Calculated properties

1. Ca2SrAs2 (P-3m1), +2.4% biaxial strain in (0001), no Poisson relaxation: r2SCAN+D3(BJ)-ATM ΔE vs. the undeformed cell 11.29 meV/atom, average in-plane stress (tensile positive) 2.381 GPa
2. Ba3SSe2 (P-3m1): PET-OMAD-S (machine-learned potential) bulk elastic modulus 40 GPa
3. CuPtSbS2 (Cmc21): TASK electronic DOS in a window of about ±0.2 eV centered on the Fermi energy 0.117 states/eV per atom
4. GaRh6Mo (P4/mmm): PET-OMAD-S (machine-learned potential) stiffness matrix element C44 176.8 GPa, isotropic Poisson ratio (VRH) 0.274, longitudinal acoustic velocity (polycrystalline average) 6.003 km/s, speed of sound (shear waves, polycrystal) 3.348 km/s, Debye temperature from elastic wave velocities 464.4 K
5. hafnium orthosilicate (I41/amd), +1% isotropic strain within the (100) plane: GGA-PBEsol frequency of the lowest Γ-point optical mode (negative values denote imaginary frequencies) 146.1 cm-1, average lattice thermal conductivity at 300 K 16.56 W/mK, κL (⊥ c, 300 K) 16.16 W/mK, lattice contribution to the c-axis thermal conductivity at 300 K 17.38 W/mK, isotopically pure lattice thermal conductivity κ_pure at 300 K, averaged over x, y and z 16.66 W/mK; vs measured: unstrained HfSiO4 (I41/amd): thermal conductivity = 13.3 W/(m K) (polycrystal, 97.6% dense, 303 K, laser flash and hot disk), thermal conductivity = 11 W/(m K) (polycrystal, 295 K)
6. ordered Tl2Sb0.5As0.5Bi (I-4): r2SCAN+SOC V/N 37.5 Å^3/atom
7. ordered InSBr0.5I0.5 (Cm): HSE06+D3 V/N 31.6 Å^3/atom
8. CuHfGeSi (P4/nmm): GGA-PBEsol electronic DOS in a window of about ±0.2 eV centered on the Fermi energy 0.401 states/eV per atom, Hill-averaged shear modulus GH 87.72 GPa, E_VRH 217.5 GPa, stiffness matrix element C11 235.0 GPa, stiffness matrix element C12 97.25 GPa, stiffness matrix element C13 97.54 GPa
9. Ag2CdPbS4 (I-42m): r²SCAN formation energy from the elements -0.35 eV atom⁻¹
10. Nb3ZrC2N2 (P3m1), keeping the TaNb3C2N2 lattice: vdW-DF-cx electronic DOS in a window of about ±0.2 eV centered on the Fermi energy 0.600 states/eV per atom
11. Hf2NbGa (P4/mmm): MS-B86bl calculated VBM–CBM gap 0.00 eV
12. monteponite (cadmium(II) oxide), +1.2% isotropic strain within the (001) plane: BLYP (remark: without LO-TO splitting) highest-frequency Γ mode without LO–TO splitting 257 cm-1; vs measured: unstrained CdO (rocksalt, Fm-3m): highest zone-centre phonon = 262 cm⁻¹ (infrared measurements)
13. bismuth niobate (Cm): GGA-PBEsol V/N 15.2 Å^3/atom; vs measured: BiNbO4 (P-1): volume = 13.55 Å³/atom (diffraction)
14. Mg2Sc2Pt3 (R-3m): r²SCAN unit-cell parameter a 4.573 angstrom, c-axis length 21.48 angstrom, D_calc 9.269 g/cm³, mean nearest-neighbour (NN) spacing 2.704 angstrom
15. CaMg3AsSe2Cl (Immm): PBE0 Hill-averaged shear modulus GH 32.30 GPa, E_VRH 79.77 GPa, largest normal-mode wavenumber at the simulation cell's Brillouin-zone center 287.2 cm-1, energy of mixing ΔE_mix (reference states: Ca4AsSe2Cl and Mg4AsSe2Cl, both in space group I4/mmm) 24.16 meV/atom, isotropic Poisson ratio (VRH) 0.235, longitudinal acoustic velocity (polycrystalline average) 5.127 km/s
16. mercurous nitrite (P21/c), under an applied pressure of 3 GPa: r2SCAN+D3(BJ) unit-cell parameter a 3.489 angstrom, unit-cell parameter b 10.47 angstrom, c-axis length 6.305 angstrom, D_calc 7.343 g/cm³, mean nearest-neighbour (NN) spacing 1.497 angstrom, shortest O–neighbor distance in the first coordination shell 1.223 angstrom